CaZn2GaAl [F222] / optPBE-vdW / computed E_gap 0.00 eV
InOF (indium oxyfluoride) [P2_1/c, monoclinic], using the ScOF cell parameters / DD-RSH-CAM+SOC / computed E_gap 4.72 eV
MgSc3Cu2 [P4/mmm, tetragonal] / SCAN / computed E_gap 0.00 eV
ReTiB2 [Amm2, orthorhombic] / HSEsol / computed E_gap 0.00 eV
wurtzite CdTe [P63mc], +1% uniaxial strain along [0001] / HSE06 / computed E_gap 1.50 eV; vs lab value: CdTe (P63mc): band gap = 1.47 eV (film, UV-Vis absorption)
AgSbS3 [Cmcm] / r²SCAN+D4+SOC / computed E_gap 0.00 eV
anatase titanium dioxide [I4_1/amd, tetragonal], under uniaxial strain of +1.5% in the [110] direction, other dimensions fixed / DD-RSH-CAM / computed E_gap 4.42 eV; vs lab value: unstrained TiO2 (anatase, I41/amd): band gap = 3.2 eV (bulk value)
HfFe5 [P2/m] / GGA-PBEsol (remark: doubtful: it relaxed to a cell whose proportions differ from the given one's by over 8%) / computed E_gap 0.00 eV
PtNiGe [P4/nmm, tetragonal] / HSE06 / computed E_gap 0.00 eV
Rb2HfCl2I4 [C2/m, monoclinic] / mBEEF / computed E_gap 2.79 eV
Na4H2O2BrCl [Pm, monoclinic] / SCAN0 / computed E_gap 6.09 eV
MoO2I2 [C2/c], at 6 GPa / r²SCAN+rVV10 / computed E_gap 0.00 eV